| compound | symmetry | system | theory | remark | result | experimental value |
|---|---|---|---|---|---|---|
| Ca3Cd2 | P-3m1 | using the Ca3Ag2 cell parameters | PBEsol | - | out-of-plane (c-axis) ρλ product 25.60 10⁻¹⁶ Ω m² | - |
| K2Ag2TiS4 | C222 | - | HSE06 | without LO-TO splitting | ω_max(Γ) 418 1/cm | - |
| Co2AgAl | P3m1 | ε_[1-100] = -1%, uniaxial | r²SCAN | - | lowest optical phonon frequency at Γ (imaginary shown as negative) 67.61 1/cm | - |
| rock-salt cadmium oxide | - | - | optB88-vdW | - | volume per atom 13.5 A^3/atom | volume = 12.94 Å³/atom (diffraction) |
| Li3CeBi2 | P-3m1 | - | PET-OMat-S (machine-learned potential) | - | volume per atom 24.2 A^3/atom | volume = 23.63 Å³/atom (200 K, diffraction) |
| BaMgCu2 | R-3m | - | SOGGA | - | lowest optical phonon frequency at Γ (imaginary shown as negative) 64.76 1/cm | - |
| NaAgAl2S4 | I-4 | - | HISS | - | theoretical bandgap energy 4.19 eV | - |
| ordered Mg0.6Zn0.4Se | I-4m2 | ε_[110] = +3%, uniaxial | HISS | - | theoretical bandgap energy 3.34 eV | - |
| Ca2CuO3 | Immm | +1.5% uniaxial strain along [001] | r²SCAN | - | lowest optical phonon frequency at Γ (imaginary shown as negative) 162.6 1/cm | - |
| Ba2FeO2F2 | I4/mmm | - | LDA+U | - | largest atomic spin magnetic moment 3.609 μ_B | - |
| Ta3MoSnP3 | Amm2 | - | PET-OMAD-S (machine-learned potential) | - | lowest optical phonon frequency at Γ (imaginary shown as negative) 81.76 1/cm | - |
| TeSe2 | R-3m | ε_[1-100] = +0.5%, uniaxial | r²SCANh | doubtful | theoretical bandgap energy 0.52 eV | - |
| half-Heusler HfRhAs | - | - | PBEsol | without LO-TO splitting | ω_max(Γ) 214 1/cm | - |
| InGa5BSb7 | R3m | - | r²SCAN | - | theoretical bandgap energy 0.00 eV | - |
| Ga4BP5 | R3m | - | PBEsol | - | hole effective mass (harmonic mean over directions) 0.224 mₑ | - |
| Na2PbGeTe2Se2 | Fmm2 | - | PBEsol | - | volume per atom 27.1 A^3/atom | - |
| ordered In0.75Al0.25Sb0.25As0.75 | Cm | - | r²SCAN | - | density 5.227 g/cm^3; mean nearest-neighbour distance 2.582 Å; length of lattice vector a 14.32 Å; unit-cell parameter b 4.314 Å; c-axis lattice parameter 7.502 Å; conventional unit cell angle β 100.2 degrees | - |
| NbGa | Cmcm | biaxial ε_∥ = -1.5%, (010) plane | r²SCAN | - | lowest optical phonon frequency at Γ (imaginary shown as negative) 92.56 1/cm | - |
| RbYSTe | R3m | - | HSE06 | - | theoretical bandgap energy 2.06 eV | - |
| InGa2AlP4 | C2/m | - | MACE-MPA-0 (machine-learned potential) | - | lowest optical phonon frequency at Γ (imaginary shown as negative) 58.71 1/cm | - |
| Li3H3ICl2Br3 | Cm | - | PBEsol | - | average high-frequency dielectric constant 3.016; mean long-wavelength refractive index 1.737 | - |
| SrCaAgP | F-43m | - | PET-OMAD-S (machine-learned potential) | without LO-TO splitting | ω_max(Γ) 169 1/cm | - |
| AlB4N5 | I-4 | - | BEEF-vdW | - | hole effective mass (harmonic mean over directions) 0.611 mₑ; polycrystalline shear modulus in the Voigt-Reuss-Hill approximation 266.4 GPa; isotropic Young's modulus in the Voigt–Reuss–Hill (VRH) scheme 624.0 GPa; elastic constant C11 631.5 GPa; elastic constant C12 130.1 GPa | - |
| CoCu2In2 | P3m1 | at 16 GPa | HSE06 | - | net magnetic moment μ 0.32 μB/atom | - |
| CsSnF3 | R3c | - | PBEsol | - | theoretical lowest direct band-gap energy E_dir 3.600 eV | - |
| A15 V3Ga | Pm-3n | - | HISS | - | volume per atom 13.1 A^3/atom | - |
| Hf2ZrS4Se2 | Cm | - | SevenNet-0+D3(BJ) (machine-learned potential) | - | volume per atom 22.3 A^3/atom | - |
| Li2CdSnS3Se | Cm | - | r²SCAN | - | ΔH_f -1.00 eV atom⁻¹ | - |
| Y2BiO2 | I4/mmm | uniaxial strain ∥ [100]: +4.5%, transverse dimensions constant | PBEsol | doubtful | ΔE vs. the undeformed cell 15.22 meV per atom | - |
| LiBaP | P-6m2 | - | PBEsol | - | density 3.977 g/cm^3; mean nearest-neighbour distance 2.799 Å; length of lattice vector a 4.366 Å; c-axis lattice parameter 4.433 Å; mean P-site bond distance (CN = 3) 2.521 Å | - |
| Cd2Zn3S3Te2 | R3m | - | PET-OMAD-S (machine-learned potential) | - | ΔH_f -0.52 eV atom⁻¹ | - |
| ordered Mg0.5Zn0.5ZrBi | Imma | - | PBEsol | - | longitudinal wave velocity of the polycrystalline aggregate 3.648 km s⁻¹; transverse acoustic velocity v_T in polycrystalline form 1.988 km s⁻¹; θ_D from the mean sound velocity 232.1 K | - |